Calculated properties

We ran r2SCAN meta-GGA on YAlCO [P63mc] and found that its static dielectric constant is 17. We ran DFT (PBEsol) on rubidium gold chloride (Rb$_{2}$AuCl) [Fm$\bar{3}$m] and found that its static dielectric constant is 10. When rubidium tantalum fluoride (RbTaF$_{6}$) [Fm$\bar{3}$m] (uniaxial [001] strain of -1%) is calculated with SG4, the static dielectric constant is 4. We ran r2SCAN meta-GGA on lanthanum yttrium scandium oxide (La$_{2}$YScO$_{6}$) [P$\bar{6}$m2] and found that its static dielectric constant is 20. In the lab, unstrained YAlO3 (orthorhombic, Pnma) shows a static permittivity of 16 (at 1 MHz). When YAlO3 [Imma] (-1% uniaxial strain along [100]) is calculated with DFT (PBEsol), the static dielectric constant is 22. When RbHS [Cmcm] (at 1.5 GPa) is calculated with r2SCAN meta-GGA, the static dielectric constant is 5. When ordered BaS$_{0.2}$Se$_{0.8}$ [Immm] (under uniaxial strain of +2.4% in the [010] direction, other dimensions fixed) is calculated with r2SCAN meta-GGA, the static dielectric constant is 14. When Na$_{4}$OCl$_{2}$ [I4/mmm] is calculated with DFT (PBEsol), the static dielectric constant is 14. We ran DFT (PBEsol) on MgZnSSe [R3m] (+3% isotropic strain within the (10$\bar{1}$0) plane) (remark: doubtful) and found that its static dielectric constant is 9. When unstrained YVO4 (I41/amd) is measured, the static permittivity is 9.9 (polycrystal, microwave dielectric measurement). We ran r2SCAN meta-GGA on scheelite-type YVO$_{4}$ [I4$_{1}$/a] (-3% isotropic strain within the (100) plane) and found that its static dielectric constant is 16. We ran DFT (PBEsol) on Cs$_{2}$Al$_{2}$P$_{2}$S [C2/m] and found that its static dielectric constant is 11. As measured, Ca3P2O8 (α, P21/c) has a static permittivity of 9.4 (ceramic, microwave frequency, sintered 1500 C for 8 h). When Ca3P2O8 [C2/m] is calculated with r²SCAN+D3(BJ)-ATM, the static dielectric constant is 24.